## normal spinel dimagnesium titanate (space group Fd-3m)
HSE06 hybrid DFT results
computed direct gap E_g,dir: 6.340 eV

## hafnium germanate (space group P-4m2)
PBE0@PBE results
computed direct gap E_g,dir: 3.142 eV

## Ga4PAs3 (space group Amm2)
PBE0@PBE results
computed direct gap E_g,dir: 2.249 eV
lab value: Ga4PAs3 (alloy, F-43m): band gap = 1.72 eV (film, photoluminescence)

## GaIn2Te3, 2D slab, on the lattice of In2GaSe3
DFT (PBE) results
computed direct gap E_g,dir: 1.486 eV

## titania (space group P3_221), +0.8% biaxial strain in the (0001) plane
PBE0 results
computed direct gap E_g,dir: 5.689 eV
lab value: unstrained TiO2 (anatase, I41/amd): smallest direct gap = 3.98 eV (experiment quoted from earlier work)

## lead zirconate titanate 50/50 (space group Imm2)
DFT-LDA results
remark: doubtful: the cell's symmetry or starting geometry may have kept it from a lower structure
computed direct gap E_g,dir: 2.679 eV

## tetragonal lead titanium oxide
DFT-LDA results
computed direct gap E_g,dir: 2.188 eV

## InAl5N6 (space group Cm)
HSE06@PBE results
computed direct gap E_g,dir: 3.959 eV

## cesium lead trifluoride (space group I4/mcm)
HSE06@PBE results
computed direct gap E_g,dir: 4.183 eV

## ZrHfSSe3 (space group P3m1), -0.75% biaxial strain in the (0001) plane
HSE06 hybrid DFT results
computed direct gap E_g,dir: 1.661 eV

## MoW3O12 (space group I4mm), at 6 GPa
HSE06@PBE results
computed direct gap E_g,dir: 2.021 eV

## NaBiO3 (space group R-3), on the lattice of NaNbO3
GLLB-SC results
computed direct gap E_g,dir: 3.713 eV